DFT results

Cd<sub>2</sub>SeTe<sub>2</sub>Zn (space group I-4m2) by r2SCAN meta-GGA → V/N 31 Å3/atom
CrAs2 (space group Pnnm) by PBEsol+SOC (remark: not the ground state) → maximum atom-resolved spin moment 1.934 μ_B, largest single-atom μ<sub>orb</sub> (magnitude) 0.008 μ_B
AgGa<sub>4</sub>InS<sub>4</sub>Se<sub>4</sub> (space group P-42m), applied [110]–[001] shear of +0.75% by DFT (PBEsol) → lowest zone-centre optic mode frequency (negative when imaginary) 39.90 cm⁻¹
BrClH<sub>2</sub>O<sub>2</sub>PbSr (space group Cm) by r2SCAN meta-GGA → static dielectric constant ε<sub>0</sub> 12
Ag₂MgSiTe₄ (space group I4̄2m, tetragonal), -1% isotropic strain within the (100) plane by SG4 → V/N 30 Å3/atom
CaO<sub>8</sub>TiV<sub>2</sub> (space group I-4m2) by r2SCAN meta-GGA → enthalpy of formation -2.8 eV/atom
CuIr<sub>2</sub>Rh (space group Pmm2), same cell size and shape as Ir<sub>2</sub>RhPt by DFT (PBEsol) → electron-phonon interaction constant lambda 0.390, electron mean free path at room temperature 4.919 nm
BaMn2Sb2 (space group I4/mmm), +3% uniaxial strain along [100] by MS-B86bl (remark: not the ground state) → N(E) within ~0.2 eV of E<sub>F</sub> 0.719 states/eV per atom, spin polarisation in the vicinity of the Fermi level -35.65 %, maximum atom-resolved spin moment 3.768 μ_B [measured: unstrained BaMn2Sb2 (tetragonal ThCr2Si2-type, I4/mmm): ordered moment = 3.83 μB (single crystal, for Mn, 6 K, single-crystal neutron diffraction)]
AlTi<sub>4</sub> (space group I4/m) by r2SCAN meta-GGA → out-of-plane (c-axis) ρλ product 16.10 10⁻¹⁶ Ω m²
In<sub>3</sub>SbTe<sub>4</sub>Zn (space group P1) by DFT (PBEsol) (remark: without LO-TO splitting) → ω<sub>max</sub>(Γ) 188 cm⁻¹
CoRh2Ni (space group I-4m2) by r2SCAN meta-GGA → magnetic moment 1.2 Bohr magnetons per atom
MoP<sub>2</sub> (molybdenum diphosphide) (space group Fd-3m) by BLYP → calculated band gap 0.0 eV [measured: MoP2 (orthorhombic Cmc21): band gap = 0 eV (metallic, no gap)]
O<sub>6</sub>PbSW (space group P3), same cell size and shape as BaSWO<sub>6</sub> by DFT (PBEsol) (remark: without LO-TO splitting) → ω<sub>max</sub>(Γ) 963 cm⁻¹
BaH<sub>2</sub>Pd (space group R-3m) by BEEF-vdW → V/N 21 Å3/atom
OS<sub>7</sub>Sn<sub>4</sub> (space group P1) by MACE-MPA-0 (machine-learned potential) → enthalpy of formation -0.4 eV/atom
Cd<sub>5</sub>S<sub>2</sub>SnTe<sub>4</sub> (space group Cm) by TASK → N(E) within ~0.4 eV of E<sub>F</sub> 0.071 states/eV per atom
Ca<sub>2</sub>SrZn<sub>3</sub> (space group P4/mmm) by r2SCAN meta-GGA → phonon contribution to the basal-plane electrical resistivity at room temperature 20.28 μΩ·cm, ρ<sub>ph</sub>(300 K) along c 28.67 μΩ·cm, electron-phonon interaction constant lambda 0.486, electron mean free path at room temperature 5.790 nm
ZrGeO<sub>4</sub> (zirconium germanate) (space group I4<sub>1</sub>/amd) by HLE17 → calculated band gap 4.9 eV
AsCa<sub>4</sub>ClTe<sub>2</sub> (space group I4/mmm) by DFT (PBEsol) → lowest zone-centre optic mode frequency (negative when imaginary) 41.14 cm⁻¹, mean high-frequency relative permittivity 6.524, orientationally averaged refractive index in the long-wavelength limit 2.554
B<sub>4</sub>Ta<sub>2</sub>Ti (space group Immm) by DFT-LDA → N(E) within ~0.2 eV of E<sub>F</sub> 0.181 states/eV per atom
BNbSe (space group R-3m), +0.75% axial strain in the [1-100] direction by PBEsol+DMFT → calculated band gap 0.0 eV
AlMo (space group Cmmm) by MS1 → N(E) within ~0.2 eV of E<sub>F</sub> 0.526 states/eV per atom, ⟨v<sub>F</sub>⟩ 6.923 10⁵ m/s
AgInS<sub>5</sub>Zn<sub>3</sub> (space group P1), at p = 1 GPa by DSH → calculated minimum direct band gap 3.028 eV
Y3Sc2InN6 (space group P3m1) by PET-OMat-S (machine-learned potential) → arithmetic mean of the Voigt and Reuss shear moduli 106.4 GPa, modulus of elasticity (Hill average) 262.1 GPa, stiffness matrix element C11 320.1 GPa, stiffness matrix element C12 94.08 GPa, stiffness matrix element C13 77.74 GPa, stiffness matrix element C33 327.1 GPa